Simulation summary

Ca1 Mg1 P2 Sr1 [Cmc2$_1$, No. 36] by HSE06 => calculated band-gap energy 1.82 eV
Au1 Ni1 Sn1 [Pnma, No. 62] by r²SCAN => calculated band-gap energy 0.00 eV
AgCu2SbS4 [I-42m] by HSE06 => calculated band-gap energy 0.71 eV
Mo1 O6 Zr2 [P$\bar{1}$, No. 2] by HSE06 => calculated band-gap energy 1.85 eV
B2 Ni1 Ti2 [Cmmm, No. 65] by r²SCAN => calculated band-gap energy 0.00 eV
Ba3 Hf1 Nb4 O15 [P4bm, No. 100] by G0W0 with spin-orbit coupling => calculated band-gap energy 4.01 eV
Cu2InBS4 [I-42m] by HSE06 => calculated band-gap energy 1.40 eV
As1 Ca1 Li1 O4 [Pnma, No. 62] by HSE06 => calculated band-gap energy 5.93 eV
Mo1 O6 V3 [R32, No. 155] by HSE06 => calculated band-gap energy 0.65 eV
As2 Ba1 Ge1 Zn4 [P4/mmm, No. 123] by r²SCAN => calculated band-gap energy 0.00 eV
Ag1 As1 Ca1 [P$\bar{6}$2m, No. 189] by HSE06 => calculated band-gap energy 0.00 eV
Ag5 Se3 [P$\bar{1}$, No. 2] by HSE06 => calculated band-gap energy 0.00 eV
LiAuS [Fddd] by HSE06 => calculated band-gap energy 2.23 eV
Bi1 Cs1 Li2 [Pmmn, No. 59] by r2SCAN+rVV10 => calculated band-gap energy 0.77 eV
Ag2 Mg1 S1 Se3 Si1 [Cm, No. 8] by HSE06 => calculated band-gap energy 1.91 eV
Li2BaGeSe4 [I-42m] by HSE06 => calculated band-gap energy 2.27 eV; vs lab value: band gap 2.4 eV (powder)